Calculated properties

When Ag1 Cu1 Pd1 Sn1 (space group F4̄3m, cubic) is calculated with PET-OMat-S (machine-learned potential), the volume is 17 Å³ per atom. When Cd1 O2 Zn1 (space group P4̄m2, tetragonal) is calculated with LDA, the volume is 13 Å³ per atom. When CsSrF₃ (cesium strontium fluoride) (space group R3̄c, rhombohedral) is calculated with PBE, the volume is 22 Å³ per atom. We ran optB88-vdW on Ga3 In1 S3 Se1 (space group P3m1, trigonal) (-2% uniaxial strain along [0001]) and found that its volume is 24 Å³ per atom. When CoNi3 (space group Cmmm) (+2% biaxial strain in the (001) plane) is calculated with MACE-MPA-0 (machine-learned potential), the volume is 11 Å³ per atom. We ran MACE-MPA-0 (machine-learned potential) on Al1 Au1 Se2 (space group P3m1, trigonal) and found that its volume is 26 Å³ per atom. When La2 O6 Pb1 Sn1 (space group R3̄, rhombohedral) (+1% biaxial strain in the (0001) plane) is calculated with LDA, the volume is 15 Å³ per atom. We ran rigid-ion Morse (force field) on Ge1 O6 Si2 (space group C2, monoclinic) (+0.5% biaxial strain in the (010) plane) and found that its volume is 14 Å³ per atom. We ran PET-MAD-S 1.6 (machine-learned potential) on La2Ag3Pd3Al4 (space group Amm2) and found that its volume is 19 Å³ per atom. When Bi3SbO7 (space group P-1) is calculated with SevenNet-0+D3(BJ) (machine-learned potential), the volume is 15 Å³ per atom. Measurements on Bi3SbO7 (P-1) find a volume of 14.88 Å³/atom (diffraction). When N2 Nb1 Ta1 (space group C2, monoclinic) (-3.6% uniaxial strain along [100]) is calculated with revTPSS, the volume is 11 Å³ per atom. When ZrNbMoN3 (space group P21/m) is calculated with PBEsol, the volume is 11 Å³ per atom.